DFT results

orthorhombic HfZr2TaMo2 (Imm2, #44) (biaxially strained by -3% in the (001) plane) was studied in SevenNet-l3i5 (machine-learned potential), where its volume equals 19.2 Å³/atom. orthorhombic SrPbAsI (Pmm2, #25) was studied in PBEsol+D3(BJ), where its volume equals 43.2 Å³/atom. rhombohedral Co6MnO8 (R-3m, #166) was studied in PBE, where its volume equals 9.9 Å³/atom. Within SevenNet-0 (machine-learned potential), ε-FeSi (P213) (-3% uniaxial strain along [001]) is found to have a volume of 10.9 Å³/atom. Measurements on unstrained TiN (Fm-3m) find a volume of 9.49 Å³/atom (diffraction). Within GFN1-xTB (tight binding), rock-salt TiN (Fm-3m) (+1.5% uniaxial strain along [001]) is found to have a volume of 9.2 Å³/atom. Within MS2, rhombohedral CuBiH4 (R-3m, #166) is found to have a volume of 10.1 Å³/atom. cubic K2SnWO6 (Fm-3m, #225) was studied in r2SCAN, where its volume equals 12.7 Å³/atom. In the lab, AlTaO4 (C2/m) shows a volume of 11.73 Å³/atom (diffraction). monoclinic AlTaO4 (C2/m, #12) was studied in PBE, where its volume equals 12.1 Å³/atom. Within LDA, tetragonal NaZnAs (P4/nmm, #129) (biaxially strained by +0.75% in the (001) plane) is found to have a volume of 19.1 Å³/atom. Within PBE, Ag2CdPb (Pmm2) is found to have a volume of 22.3 Å³/atom. Within r2SCAN, trigonal K2PdC2 (P-3m1, #164) (biaxially strained by -2.25% in the (10-10) plane) is found to have a volume of 23.3 Å³/atom. In the lab, unstrained FeCl3 (R-3) shows a volume of 23.12 Å³/atom (diffraction). molysite (FeCl3) (R-3) (+1% uniaxial strain along [11-20]) was studied in rVV10 (remark: not the ground state), where its volume equals 23.3 Å³/atom. orthorhombic ScSn2BiO6 (Imm2, #44) (at p = 6 GPa) was studied in MACE-MPA-0+D3(BJ) (machine-learned potential), where its volume equals 14.2 Å³/atom. Within PBEsol, trigonal ZrTiCrN3 (P3m1, #156) (remark: not the ground state) is found to have a volume of 9.8 Å³/atom. In experiments on NiGe (Pnma), the volume is 13.40 Å³/atom (diffraction). Within PBEsol, cubic NiGe (P213, #198) is found to have a volume of 12.8 Å³/atom. HfZrSe4 (P-4m2) was studied in MACE-MPA-0+D3(BJ) (machine-learned potential), where its volume equals 23.1 Å³/atom.